Simulation summary

With PBE, we obtain for IrAgCuAl9 (P4mm) (+2.25% biaxial strain in the (001) plane, other dimensions held) a theoretical VBM–CBM gap of 0.00 eV. Measurements on unstrained LaAlO3 (perovskite, R-3c) find a band gap of 5.6 eV. With HSE06@PBE, we obtain for rhombohedral LaAlO3 (R-3c) (+1% biaxial strain in the (11-20) plane) a theoretical VBM–CBM gap of 5.34 eV. With PBE, we obtain for ordered Mg0.5Cd0.5S0.5Se0.5 (P3m1) (+3.6% uniaxial strain along [11-20]) a theoretical VBM–CBM gap of 1.63 eV. With PBEsol, we obtain for SrNiO2 (Cmcm) (no spin) a theoretical VBM–CBM gap of 0.00 eV. As measured, GeSe (Pnma) has a band gap of 1.2 eV (optical). With LDA, we obtain for alpha-GeSe a theoretical VBM–CBM gap of 0.59 eV. Calculations on cubic perovskite KMgF3 with GW (G0W0 from PBE) yield a theoretical VBM–CBM gap of 11.38 eV. In the lab, unstrained PbS (cubic, Fm-3m) shows a band gap of 0.41 eV (298 K). Calculations on rock-salt PbS (+2% uniaxial strain along [110]) with GW (G0W0 from PBE) yield a theoretical VBM–CBM gap of 0.48 eV. Calculations on ordered W0.5Mo0.5Se1.5Te0.5 (P3m1) (-4.5% uniaxial strain along [1-100]) with PBE yield a theoretical VBM–CBM gap of 0.69 eV. With r2SCAN, we obtain for Cd2MgWO6 (I4/m) (on the lattice of Sr2MgWO6) a theoretical VBM–CBM gap of 1.96 eV. Experimentally, unstrained SnS2 (CdI2 type, berndtite, P-3m1) has a band gap of 2.2 eV. Calculations on 2H-SnS2 (P-3m1) (+1.5% shear strain between [11-20] and [1-100]) with PBE0 yield a theoretical VBM–CBM gap of 2.58 eV. With PBEsol+D3(BJ), we obtain for Li2AuSn (F-43m) (+1.2% biaxial strain in the (111) plane) a theoretical VBM–CBM gap of 0.00 eV. With LDA, we obtain for ordered In0.25Ga0.25Al0.5P (Pm) a theoretical VBM–CBM gap of 1.38 eV. Experiment gives unstrained SnO2 (P42/mnm) a band gap of 3.54 eV. With HSE06@PBE, we obtain for anatase-type SnO2 (I4_1/amd) (-1.2% biaxial strain in the (001) plane) a theoretical VBM–CBM gap of 3.34 eV. Calculations on Sr3SO6 (Cmcm) (at 2 GPa) with LDA yield a theoretical VBM–CBM gap of 1.70 eV. With PBE0@PBE, we obtain for anti-Ruddlesden-Popper Ca4Sb2O (I4/mmm) (-3% biaxial strain in the (001) plane) a theoretical VBM–CBM gap of 2.28 eV. Calculations on PbCaTi2O6 (P4/mmm) (at 8 GPa) with HSEsol yield a theoretical VBM–CBM gap of 3.24 eV. Calculations on InGa2N3 (P3m1) with PBEsol yield a theoretical VBM–CBM gap of 0.30 eV. As measured, unstrained AlN (hexagonal, P63mc) has a band gap of 6.28 eV (0 K). With PBE, we obtain for AlN (+2.25% shear strain between [1-100] and [0001]) a theoretical VBM–CBM gap of 4.03 eV. Calculations on ordered Sn0.25Ge0.75Te (Cm) (-1% biaxial strain in the (001) plane) with r2SCAN yield a theoretical VBM–CBM gap of 0.47 eV. Calculations on TaZrN2 (P-6) (on the lattice of TaVN2) with PBE yield a theoretical VBM–CBM gap of 0.00 eV. With PBE0@PBE, we obtain for SnSi4C5 (P3m1) (+1.6% biaxial strain in the (0001) plane, other dimensions held) a theoretical VBM–CBM gap of 2.27 eV. With HSE06, we obtain for cubic perovskite CsGeBr3 a theoretical VBM–CBM gap of 1.33 eV. Calculations on AgInCl4 (C2/m) (-0.75% biaxial strain in the (100) plane) with HSE06 yield a theoretical VBM–CBM gap of 2.70 eV. With LDA, we obtain for InScO3 (P3m1) (+2.4% biaxial strain in the (11-20) plane) a theoretical VBM–CBM gap of 1.95 eV. With PBEsol, we obtain for Pt3PdGeSi3 (Pm) (+4.5% biaxial strain in the (100) plane) a theoretical VBM–CBM gap of 0.00 eV. Experimentally, SiO2 (phase not stated) has a band gap of 9.0 eV (indirect). With HSE06@PBE, we obtain for high quartz (SiO2) a theoretical VBM–CBM gap of 7.28 eV. Measurements on CdSe (P63mc) at ambient pressure find a band gap of 1.7 eV (bulk). With LDA, we obtain for wurtzite CdSe (at 2 GPa) a theoretical VBM–CBM gap of 0.71 eV. Calculations on YGaN2 (P-4m2) (on the lattice of InGaN2) with PBE0 yield a theoretical VBM–CBM gap of 2.47 eV. With PBE0, we obtain for In4Te2SeS (P3m1) a theoretical VBM–CBM gap of 1.30 eV. Calculations on CrAlO2Cl2 (Pmm2) (+3% uniaxial strain along [010], other dimensions held) with HSE06 yield a theoretical VBM–CBM gap of 3.70 eV. Calculations on a 2D slab of Ca2FeO3Cl (+1% biaxial strain in its plane) with PBE yield a theoretical VBM–CBM gap of 0.00 eV. With vdW-DF-cx, we obtain for Ta2WCo9 (R3m) (+1.5% uniaxial strain along [0001]) a theoretical VBM–CBM gap of 0.00 eV.